{"formula": "SnCdSeTe", "sg": "#123", "case": "on the lattice of SnGeSeTe", "xc": "LDA", "DOS within ~0.2 eV of E_F [states/eV per atom]": 0.225, "mean Fermi speed [10⁵ m/s]": 7.211}
{"formula": "MoRu2Al", "sg": "#225", "case": "at 3 GPa", "xc": "revPBE", "DOS within ~0.2 eV of E_F [states/eV per atom]": 0.960, "mean Fermi speed [10⁵ m/s]": 2.372}
{"formula": "C40 NbSi2", "sg": "P6422", "measured": "shear modulus = 153.2 GPa (single crystal, resonant ultrasound spectroscopy), Young's modulus = 362 GPa, C11 = 380.2 GPa (single crystal, resonant ultrasound spectroscopy), C12 = 75.9 GPa (single crystal, resonant ultrasound spectroscopy), C13 = 88.3 GPa (single crystal, resonant ultrasound spectroscopy)", "xc": "GGA-PBE", "DOS within ~0.2 eV of E_F [states/eV per atom]": 0.391, "shear modulus (VRH average) [GPa]": 141.3, "modulus of elasticity (Hill average) [GPa]": 334.1, "c11 [GPa]": 348.0, "c12 [GPa]": 69.39, "c13 [GPa]": 77.91}
{"formula": "C40 VSi2", "sg": "P6422", "case": "-4.5% uniaxial strain along [11-20]", "xc": "GGA-PBE", "DOS within ~0.2 eV of E_F [states/eV per atom]": 0.586, "strain energy per atom [meV/atom]": 31.64, "uniaxial stress (+ tensile, − compressive) [GPa]": -18.29}
{"formula": "Cr2OTeI2", "sg": "#25", "xc": "rev-vdW-DF2", "DOS within ~0.2 eV of E_F [states/eV per atom]": 0.606, "spin polarization ratio near the Fermi energy [%]": 90.77, "highest spin magnetic moment among all atomic sites [Bohr magnetons]": 3.327}
{"formula": "SnGe3", "sg": "P63mc", "case": "-3% uniaxial strain along [0001]", "xc": "r²SCAN", "DOS within ~0.2 eV of E_F [states/eV per atom]": 0.039, "strain energy per atom [meV/atom]": 10.17, "uniaxial stress (+ tensile, − compressive) [GPa]": -4.100}
{"formula": "nickel(II) oxide", "case": "2D form, +2% biaxial strain in its plane", "xc": "PW91", "DOS within ~0.2 eV of E_F [states/eV per atom]": 0.672, "spin polarization ratio near the Fermi energy [%]": -51.01, "highest spin magnetic moment among all atomic sites [Bohr magnetons]": 1.013}
{"formula": "Ag3Sn", "sg": "#225", "xc": "WC", "DOS within ~0.2 eV of E_F [states/eV per atom]": 0.217, "mean Fermi speed [10⁵ m/s]": 11.77}
{"formula": "C54-titanium disilicide", "xc": "r²SCAN", "DOS within ~0.2 eV of E_F [states/eV per atom]": 0.351}
{"formula": "WNb", "sg": "#65", "xc": "revPBE", "DOS within ~0.2 eV of E_F [states/eV per atom]": 0.688, "mean Fermi speed [10⁵ m/s]": 6.886, "shear modulus (VRH average) [GPa]": 75.31, "modulus of elasticity (Hill average) [GPa]": 204.2, "Poisson's ratio (Hill)": 0.355, "longitudinal wave velocity of the polycrystalline aggregate [km s⁻¹]": 5.011}
{"formula": "Al3NSb2", "sg": "#156", "xc": "r²SCAN", "DOS within ~0.2 eV of E_F [states/eV per atom]": 0.164}
{"formula": "zinc(II) oxide", "sg": "#129", "xc": "LDA", "remark": "doubtful", "DOS within ~0.2 eV of E_F [states/eV per atom]": 0.051}